First-principles data

willemite-II Si$_{3}$N$_{4}$, +1.2% uniaxial strain along [111] by GFN1-xTB (tight binding) -> average volume per atom 10.5 Å³/atom; vs measured: unstrained Si3N4 (P63/m): volume 10.40 Å³/atom (295 K, diffraction)
tetragonal Cu$_{2}$SiO$_{4}$ (I4$_{1}$/amd), +0.8% biaxial strain in the (001) plane by SevenNet-l3i5 (machine-learned potential) -> average volume per atom 11.0 Å³/atom
In3GaN4 (Pm) by GFN1-xTB (tight binding) -> average volume per atom 16.1 Å³/atom
La3YO6 (P3m1), -3% uniaxial strain along [1-100] by GGA-PBE -> average volume per atom 16.0 Å³/atom
tetragonal SnSiGe$_{2}$ (P$\bar{4}$m2), -3% uniaxial strain along [100] by PBE+D3(BJ) -> average volume per atom 24.5 Å³/atom
B2 ScRu (Pm-3m) by r²SCAN -> average volume per atom 16.4 Å³/atom; vs measured: volume 16.43 Å³/atom (diffraction)
cubic AlTi$_{3}$Rh$_{4}$ (Im$\bar{3}$m) by LAK -> average volume per atom 15.0 Å³/atom
NiMn2Te4 (Fd-3m) by SevenNet-l3i5 (machine-learned potential) -> average volume per atom 23.8 Å³/atom
rhombohedral Ga$_{3}$Al$_{4}$P$_{5}$As$_{2}$ (R3m) by PET-OMAD-S (machine-learned potential) -> average volume per atom 21.0 Å³/atom
ZnCr2O4 (Fd-3m), spins alternating (001) planes by GGA-PBEsol -> average volume per atom 10.1 Å³/atom; vs measured: ZnCr2O4 (Fd-3m): volume 10.32 Å³/atom (298 K, diffraction)
rock-salt InN (Fm$\bar{3}$m) by LDA -> average volume per atom 12.4 Å³/atom; vs measured: InN (P63mc): volume 15.39 Å³/atom (diffraction)
monoclinic ZnCdO$_{2}$ (Cm), -1% biaxial strain in the (001) plane by GGA-PBEsol -> average volume per atom 13.6 Å³/atom